HSE gives Al3Si5N9O (Pbcm) a calculated minimum direct band gap of 2.988 eV.
r²SCAN predicts that In$_2$Al$_5$As$_6$Sb (R3m) (remark: doubtful: the gap is so narrow that the bands may be crossed or inverted) has a calculated minimum direct band gap of 0.136 eV.
r²SCAN predicts that Co$_5$Si$_6$ (Immm) has a v$_L$ (polycrystal) of 7.268 km/s, a shear sound speed (polycrystalline) of 3.705 km/s and a θ$_D$ from elastic constants of 556.3 K.
r²SCAN predicts that Fe$_7$Co$_3$PdNi$_3$ (P4mm) (remark: doubtful: it relaxed to a cell whose proportions differ from the given one's by over 8%) has an average DOS within approximately ±0.4 eV of the Fermi level of 0.691 states/eV per atom, a spin polarization ratio near the Fermi energy of -62.38 % and a highest spin moment of any atom of 3.212 μB.
GAM gives Ti$_4$N (Cmce) (on the lattice of Zr4N) an average DOS within approximately ±0.2 eV of the Fermi level of 0.883 states/eV per atom.
r2SCAN+rVV10 predicts that Co$_3$Ni$_2$ (P4/mmm) has a net magnetic moment μ of 1.40 Bohr magnetons per atom. In experiments on Co0.6Ni0.4 (alloy, Fm-3m), the saturation moment per atom is 1.33 μB.
rVV10 gives C5H7F2N5 (Pnma) a calculated minimum direct band gap of 3.189 eV.
r²SCAN gives Ti3Cu4 (I4/mmm) (+2.4% biaxial strain in the (001) plane, other dimensions held) a net magnetic moment μ of 0.06 Bohr magnetons per atom.
r²SCAN gives zinc iron oxide (Imma) an average volume per atom of 10.5 Å³ per atom. In experiments on ZnFe2O4 (Fd-3m), the volume is 10.74 Å³/atom (diffraction).
SevenNet-l3i5 (machine-learned potential) predicts that VPt$_2$Al$_4$ (R$\bar{3}$m) (+2% uniaxial strain along [1-100]) (remark: not the ground state) has an average volume per atom of 15.6 Å³ per atom.
WC predicts that RbLaS2 (R-3m, #166) (same cell size and shape as RbLaSe2) has an effective mass of electrons of 0.79 mₑ.
r²SCAN predicts that CuNiO2 (Pmmm) (+1% uniaxial strain along [010]) has a lattice parameter along the a axis of 2.795 angstrom, a b lattice parameter of 2.899 angstrom, a c of 15.13 angstrom, a mass per unit volume of 6.266 g/cm³, a mean NN distance of 1.890 angstrom and a shortest Ni nearest-neighbour distance of 1.862 angstrom.
r²SCAN gives AuZn5 (P-62m) a calculated energy gap of 0.00 eV.
GGA-PBEsol gives Mg$_2$Pd$_5$Ag$_3$Au$_2$ (Cm) (at 2.5 GPa) an average volume per atom of 15.5 Å³ per atom.
r²SCAN gives CrMo$_3$ (Fm$\bar{3}$m) (at 5 GPa) an average volume per atom of 14.4 Å³ per atom.
PET-OMat-S (machine-learned potential) predicts that CdIrSn$_2$ (Cmcm) has a K$_0$ of 90 GPa.
PET-OMAD-S (machine-learned potential) gives ZrVMo2N4 (P-1) a K$_0$ of 298 GPa.
HSE predicts that Y$_3$IrAl$_3$SnGe (P$\bar{6}$) (+0.75% uniaxial strain along [11-20]) has a calculated energy gap of 0.00 eV.
r²SCAN gives B1-MoN (Fm-3m) an average DOS within approximately ±0.2 eV of the Fermi level of 0.847 states/eV per atom, a Fermi velocity averaged over the Fermi surface of 5.955 10⁵ m/s and a ΔE (vs. P63/mmc phase) of 420.8 meV per atom.
GGA-PBEsol gives CdSnS (P2$_1$/m) a mass per unit volume of 5.946 g/cm³, a mean NN distance of 2.645 angstrom, a lattice parameter along the a axis of 6.243 angstrom, a b lattice parameter of 3.990 angstrom, a c of 6.489 angstrom and a conventional unit-cell parameter β of 114.6 deg.
GGA-PBEsol predicts that Ti$_4$CrMoPt$_2$ (P4/mmm) has a ΔH$_f$ of -0.58 eV per atom.
MS0 gives AgI$_3$ (R$\bar{3}$m) (at 3 GPa) (remark: doubtful: the gap is so narrow that the bands may be crossed or inverted) a calculated minimum direct band gap of 0.049 eV.
v2-sregTM predicts that B20 manganese silicide (at 5 GPa) has a net magnetic moment μ of 0.50 Bohr magnetons per atom. Experiment gives MnSi (cubic B20, P213) at ambient pressure a saturation moment per atom of 0.2 μB (single crystal, SQUID magnetometry).
MACE-MPA-0 (machine-learned potential) gives Sc$_3$GaO (Pm$\bar{3}$m) a K$_0$ of 105 GPa.
MACE-MPA-0 (machine-learned potential) predicts that ZnTiP2O8 (C2/m, no. 12) (remark: without LO-TO splitting) has a highest-frequency Γ mode without LO–TO splitting of 1073 cm-1.
PET-OMat-S+D3(BJ) (machine-learned potential) gives MgZnHg$_4$Te$_6$ (Cm) (remark: without LO-TO splitting) a highest-frequency Γ mode without LO–TO splitting of 259 cm-1.
rigid-ion Morse (force field) gives dicalcium germanate (I4/mmm) (at 16 GPa) an elastic constant C$_{44}$ of 67.12 GPa, a Poisson's ratio (Hill) of 0.327, a v$_L$ (polycrystal) of 8.816 km/s, a shear sound speed (polycrystalline) of 4.474 km/s and a θ$_D$ from elastic constants of 674.7 K.
r²SCAN gives HfPtNi4 (F-43m) (+3.38% shear strain between [001] and [110]) an average DOS within approximately ±0.2 eV of the Fermi level of 0.903 states/eV per atom, a strain energy per atom of 4.855 meV per atom and a tangential stress of 3.752 GPa.
rev-vdW-DF2 gives GeAsSe (Pnna) (+4.5% uniaxial strain along [100], other dimensions held) a calculated minimum direct band gap of 1.111 eV.
r²SCAN predicts that BaMgCu (P4/nmm) (+2% biaxial strain in the (001) plane) has an average volume per atom of 30.3 Å³ per atom.
HSE gives La$_2$TaNbO$_8$ (C2) a calculated minimum direct band gap of 5.625 eV.
PET-OMat-S (machine-learned potential) gives InSc4N5 (I4/m) (+1.5% biaxial strain in the (001) plane) a strain energy per atom of 5.721 meV per atom and an average in-plane stress (tensile positive) of 4.990 GPa.